DFT results

## V4Pr9B (P63/mmc)
GGA-PBE results
lattice parameter along the a axis: 9.238 Å
cell parameter along the c axis: 10.23 Å

## Zn4RbAs3 (P4/mmm), under uniaxial strain of +0.8% in the [110] direction
GGA-PBEsol results
lattice parameter along the a axis: 4.136 Å
cell parameter along the c axis: 10.20 Å
density: 5.441 g/cm^3
nearest-neighbor distance averaged over all atoms: 2.642 Å
shortest bond length from Zn to its first coordination sphere: 2.488 Å
maximum first-shell bond length around zinc: 3.221 Å
observed: unstrained Zn4RbAs3 (P4/mmm): a = 4.171, c = 10.355 Å (200 K, diffraction)

## wurtzite SiGe (P63mc), -3% uniaxial strain along [11-20]
GGA-PBE results
lattice parameter along the a axis: 3.933 Å
cell parameter along the c axis: 6.526 Å
density: 3.901 g/cm^3
nearest-neighbor distance averaged over all atoms: 2.391 Å
shortest bond length from Si to its first coordination sphere: 2.391 Å
maximum first-shell bond length around silicon: 2.430 Å

## NaBi (P4/mmm)
GGA-PBEsol results
lattice parameter along the a axis: 3.400 Å
cell parameter along the c axis: 4.810 Å
density: 6.930 g/cm^3
nearest-neighbor distance averaged over all atoms: 3.400 Å
shortest bond length from Na to its first coordination sphere: 3.400 Å
maximum first-shell bond length around sodium: 3.400 Å
observed: a = 3.46, c = 4.8 Å (L1_0), density 6.65 g/cm³ (X-ray)

## InNbCSn (P3m1), pressurized to 0.5 GPa
GGA-PBE results
lattice parameter along the a axis: 3.438 Å
cell parameter along the c axis: 8.024 Å
density: 6.843 g/cm^3
nearest-neighbor distance averaged over all atoms: 2.219 Å
average distance from the Nb site to the atoms in its nearest-neighbour shell: 1.899 Å

## TiS3 (P21/m), +1.5% biaxial strain in the (001) plane
PBE+D3(BJ) results
lattice parameter along the a axis: 4.971 Å
unit-cell edge length b: 3.426 Å
cell parameter along the c axis: 8.611 Å
density: 3.288 g/cm^3
nearest-neighbor distance averaged over all atoms: 2.250 Å
shortest bond length from Ti to its first coordination sphere: 2.458 Å
observed: TiS3 (P21/m): a = 4.973, b = 3.405, c = 8.815 Å (powder XRD at room temperature, on the paper's own axes); unstrained TiS3 (P21/m): density 3.22 g/cm³ (pycnometry)

## CaSr (Pmma)
GGA-PBEsol results
lattice parameter along the a axis: 6.630 Å
unit-cell edge length b: 4.007 Å
cell parameter along the c axis: 6.966 Å
density: 2.292 g/cm^3
nearest-neighbor distance averaged over all atoms: 3.975 Å
smallest separation between any calcium atom and another atom: 3.975 Å

## InCaRbP2 (P-4m2), -2.4% (001) biaxial strain
GGA-PBEsol results
lattice parameter along the a axis: 4.510 Å
cell parameter along the c axis: 7.896 Å
density: 3.126 g/cm^3
nearest-neighbor distance averaged over all atoms: 2.830 Å
shortest bond length from P to its first coordination sphere: 2.704 Å
maximum first-shell bond length around phosphorus: 2.704 Å

## ZnPbTe2, 2D form
GGA-PBE results
lattice parameter along the a axis: 4.389 Å
nearest-neighbor distance averaged over all atoms: 2.811 Å
geometric thickness (center to center of the outermost atoms): 5.261 Å
shortest bond length from Te to its first coordination sphere: 2.606 Å
maximum first-shell bond length around tellurium: 3.020 Å

## In2CO (R-3m)
GGA-PBE results
lattice parameter along the a axis: 3.428 Å
cell parameter along the c axis: 16.53 Å
density: 7.631 g/cm^3
nearest-neighbor distance averaged over all atoms: 2.381 Å
shortest bond length from O to its first coordination sphere: 2.476 Å
maximum first-shell bond length around oxygen: 2.476 Å

## WReS4 (Cm)
r²SCAN+D3(BJ) results
lattice parameter along the a axis: 12.44 Å
unit-cell edge length b: 3.163 Å
cell parameter along the c axis: 5.501 Å
density: 7.734 g/cm^3
nearest-neighbor distance averaged over all atoms: 2.385 Å
angle between the a and c axes of the conventional cell: 98.57 deg

## Rb5AgSe3 (P-62m)
GGA-PBE results
lattice parameter along the a axis: 9.288 Å
cell parameter along the c axis: 5.129 Å
density: 3.345 g/cm^3
nearest-neighbor distance averaged over all atoms: 3.101 Å

## lead nickel tungstate (Fm-3m)
PBE+U results
lattice parameter along the a axis: 8.056 Å
observed: a = 7.977 Å (cubic form)

## Al3Zr3C5 (P63/mmc)
GGA-PBE results
lattice parameter along the a axis: 3.356 Å
cell parameter along the c axis: 27.69 Å
density: 5.098 g/cm^3
nearest-neighbor distance averaged over all atoms: 2.150 Å
shortest bond length from C to its first coordination sphere: 1.938 Å
maximum first-shell bond length around carbon: 2.381 Å
observed: a = 3.347, c = 27.642 Å (powder, X-ray diffraction), density 5.02 g/cm³ (ceramic)

## orthorhombic nickel germanide (Pnma)
GGA-PBE results
lattice parameter along the a axis: 5.400 Å
unit-cell edge length b: 3.479 Å
cell parameter along the c axis: 5.849 Å
density: 7.938 g/cm^3
nearest-neighbor distance averaged over all atoms: 2.355 Å
smallest separation between any nickel atom and another atom: 2.355 Å
observed: a = 5.4, b = 3.45, c = 5.85 Å (powder, X-ray diffraction, on the paper's own axes)

## TiZrSi4 (Amm2), under uniaxial strain of +0.5% in the [010] direction
GGA-PBE results
lattice parameter along the a axis: 3.622 Å
unit-cell edge length b: 3.642 Å
cell parameter along the c axis: 14.21 Å
density: 4.454 g/cm^3
nearest-neighbor distance averaged over all atoms: 2.547 Å
shortest bond length from Ti to its first coordination sphere: 2.625 Å

## Co2Ni2Cu (R-3m), +3% biaxial strain in the (0001) plane
GGA-PBEsol results
lattice parameter along the a axis: 2.526 Å
cell parameter along the c axis: 29.91 Å
density: 9.002 g/cm^3
nearest-neighbor distance averaged over all atoms: 2.442 Å
shortest bond length from Ni to its first coordination sphere: 2.424 Å
maximum first-shell bond length around nickel: 2.526 Å

## MoWP2Br2 (P-6m2)
rev-vdW-DF2 results
lattice parameter along the a axis: 3.225 Å
cell parameter along the c axis: 12.41 Å
density: 7.453 g/cm^3
nearest-neighbor distance averaged over all atoms: 2.551 Å
shortest bond length from P to its first coordination sphere: 2.458 Å
maximum first-shell bond length around phosphorus: 2.458 Å

## GeSi2O6 (C2), under uniaxial strain of -1.2% in the [001] direction
GGA-PBEsol results
lattice parameter along the a axis: 8.699 Å
unit-cell edge length b: 4.939 Å
cell parameter along the c axis: 5.446 Å
density: 3.191 g/cm^3
nearest-neighbor distance averaged over all atoms: 1.638 Å
average lateral strain: 0.268 %

## IrPt7Si8 (Pm), +1.5% biaxial strain in the (100) plane
r²SCAN results
lattice parameter along the a axis: 5.500 Å
unit-cell edge length b: 7.305 Å
cell parameter along the c axis: 6.061 Å
density: 12.16 g/cm^3
nearest-neighbor distance averaged over all atoms: 2.416 Å
shortest bond length from Pt to its first coordination sphere: 2.407 Å

## FeNiO2 (P4/mmm)
GGA-PBE results
lattice parameter along the a axis: 3.051 Å
cell parameter along the c axis: 4.211 Å
density: 6.207 g/cm^3
nearest-neighbor distance averaged over all atoms: 2.106 Å
shortest bond length from Fe to its first coordination sphere: 2.106 Å
maximum first-shell bond length around iron: 2.157 Å

## Pt3CoGe2Si2 (Pm)
GGA-PBEsol results
lattice parameter along the a axis: 5.505 Å
unit-cell edge length b: 3.550 Å
cell parameter along the c axis: 5.971 Å
density: 12.03 g/cm^3
nearest-neighbor distance averaged over all atoms: 2.393 Å
angle between the a and c axes of the conventional cell: 90.66 deg

## Sn4Pd (Ccce)
r²SCAN results
lattice parameter along the a axis: 6.466 Å
unit-cell edge length b: 11.61 Å
cell parameter along the c axis: 6.447 Å
density: 7.979 g/cm^3
nearest-neighbor distance averaged over all atoms: 2.805 Å
observed: a = 6.441 Å (298 K, Bond X-ray diffractometry, on the paper's own axes)

## Pd2CaAs2 (I4/mmm)
GGA-PBE results
lattice parameter along the a axis: 4.359 Å
cell parameter along the c axis: 10.24 Å
density: 6.873 g/cm^3
nearest-neighbor distance averaged over all atoms: 2.680 Å
observed: a = 4.299, c = 10.102 Å